Calculated properties

formula  symmetry  case  theory  remark  result  experiment
beta-cristobalite SiO2  I-42d  biaxial ε∥ = +0.5%, (001) plane  PW91  -  strain-induced change in total energy 0.013 meV/atom; mean biaxial stress (tension positive) 0.234 GPa  -
WC-type MoN  P-6m2  biaxial ε∥ = -1.5%, (0001) plane  WC  -  electronic density of states near the Fermi level (within about 0.2 eV) 0.525 states/eV per atom; mean Fermi velocity ⟨vF⟩ 6.586 10⁵ m/s  -
orthorhombic NiCoFePt  Pmm2  -  DFT-PBEsol  -  volume 12 Å^3/atom  -
trigonal HgSiNP  P3m1  +1.5% strain applied along the [11-20] axis  rSCAN  -  strain-induced change in total energy 1.531 meV/atom; uniaxial stress (+ tensile, − compressive) 1.903 GPa  -
tetragonal Al2NiTa  I4/mmm  -  MACE-MPA-0 (machine-learned potential)  doubtful: it relaxed to a cell whose proportions differ from the given one's by over 8%  modulus of rigidity (Hill average) 22.02 GPa; VRH-averaged elastic modulus E 62.99 GPa; single-crystal elastic constant C11 168.4 GPa; single-crystal elastic constant C12 142.5 GPa; single-crystal elastic constant C44 31.40 GPa; Poisson's ratio (Voigt–Reuss–Hill average) 0.430  -
monoclinic Al6Ni5Pd  C2/m  biaxial ε∥ = +0.75%, (010) plane  DFT-PBEsol  -  volume 12 Å^3/atom  -
tetragonal Ni2Pt7Co3Fe2  P4mm  -  PW91  -  electronic density of states near the Fermi level (within about 0.4 eV) 1.113 states/eV per atom; DOS spin polarization near EF -40.36 %; maximum local spin moment 2.813 Bohr magnetons  -
CsKCl2  Cmcm  -  PBE0@PBE  -  computed bandgap 6.7 eV  -
cubic ZrBaO3  -  -  DFT-PBEsol  -  modulus of rigidity (Hill average) 98.98 GPa; VRH-averaged elastic modulus E 246.9 GPa; single-crystal elastic constant C11 322.5 GPa; single-crystal elastic constant C12 83.17 GPa; single-crystal elastic constant C44 87.17 GPa  shear modulus = 97.2 GPa (polycrystal, 96% dense, 298 K), Young's modulus = 240.5 GPa (polycrystal, 96% dense, 298 K)
M-NbYO4  -  +2.25% strain applied along the [001] axis  vdW-DF  doubtful: this method may have relaxed the cell to another structure than the given one  volume 13 Å^3/atom  unstrained NbYO4 (C2/c): volume = 12.22 Å³/atom (diffraction)
trigonal GaBP2  P3m1  +1.6% biaxial strain in (0001), no Poisson relaxation  PBE+D3(BJ)  without LO-TO splitting  highest Γ-point phonon frequency 701 cm⁻¹  -
orthorhombic CoFeB  Ima2  biaxial ε∥ = -1.5%, (001) plane  DFT (LDA)  doubtful  electronic density of states near the Fermi level (within about 0.2 eV) 0.821 states/eV per atom  -
monoclinic InSe  -  -  PET-OMat-S+D3(BJ) (machine-learned potential)  -  volume 25 Å^3/atom  -
tetragonal Sn4PbSe5  I4/mmm  biaxial ε∥ = +1.6%, (001) plane  LAK  -  volume 31 Å^3/atom  -
Mn2Co2N  P4/mmm  +2% biaxial strain in the (110) plane  DFT-PBEsol  -  electronic density of states near the Fermi level (within about 0.2 eV) 1.258 states/eV per atom; DOS spin polarization near EF -9.39 %; maximum local spin moment 1.910 Bohr magnetons; strain-induced change in total energy 6.668 meV/atom; mean biaxial stress (tension positive) 6.065 GPa  -
PbGe  P63mc  at 4.5 GPa  DFT-PBE  -  volume 30 Å^3/atom  -
rhombohedral Mn6Ti2NaO13  R-3  -  DFT-r2SCAN  -  magnetic moment per atom 1.1 Bohr magnetons per atom  -
BN  -  sheet, +1% biaxial strain in its plane  Tersoff (force field)  without LO-TO splitting  highest Γ-point phonon frequency 1603 cm⁻¹  -
hexagonal Ru3Mn3AsP2  P-6  -  DFT-PBEsol  -  mass density 8.409 g/cm3; average nearest-neighbor distance 2.415 Å; lattice parameter a 6.315 Å; unit-cell parameter c 3.459 Å; avg. NN distance at the Ru site (4 neighbors) 2.377 Å  -
hexagonal FeHI  P63/mmc  -  DFT-PBEsol  not the ground state  ΔEf 0.2 eV/atom  -
rhombohedral NbTaAgLiO6  R3  +1% strain applied along the [1-100] axis  PET-MAD-S 1.6 (machine-learned potential)  -  volume 12 Å^3/atom  -
trigonal Al3As2Sb  P3m1  -  DFT-r2SCAN  -  directionally averaged hole effective mass (harmonic mean) 0.256 m₀; modulus of rigidity (Hill average) 39.77 GPa; VRH-averaged elastic modulus E 99.75 GPa; single-crystal elastic constant C11 126.9 GPa; single-crystal elastic constant C12 40.30 GPa  -
trigonal PbGeSi2O8  P3m1  -  DFT-r2SCAN  -  CBM effective mass 0.61 m₀  -
Hf2GeO6  P-3m1  -  DFT-PBEsol  -  static dielectric constant ε0 48  -
ZrSiGe2  P3m1  -  DFT-PBE  -  mass density 4.373 g/cm3; average nearest-neighbor distance 2.516 Å; lattice parameter a 4.025 Å; unit-cell parameter c 21.48 Å; avg. NN distance at the Zr site (4 neighbors) 2.648 Å  -
trigonal Sn3S5Se  P3m1  -  HSE06@PBE  -  computed Eg (direct) 1.917 eV  -
GdGaO3  R3c  -  SevenNet-0 (machine-learned potential)  without LO-TO splitting  highest Γ-point phonon frequency 646 cm⁻¹  -
Ta4Co7Ni  C2/m  -  DFT (LDA)  -  magnetic moment per atom 0.0 Bohr magnetons per atom  -
hexagonal Bi2Ag  P6/mmm  -  PBE+D3  -  volume 28 Å^3/atom  -
orthorhombic Ti3HfSi4  Pmmn  -  PET-OMAD-S (machine-learned potential)  -  volume 15 Å^3/atom  -
monoclinic Ni3Pt5Ge2Si6  Pm  +2.4% strain along [100], no Poisson relaxation  DFT-PBE  -  average nearest-neighbor distance 2.398 Å; minimum first-shell distance around Pt 2.405 Å; longest Pt bond length in the first coordination shell 3.050 Å  -
hexagonal Ga3Pd2FeHf3  P-6  -  DFT-PBE  -  maximum local spin moment 0.330 Bohr magnetons  -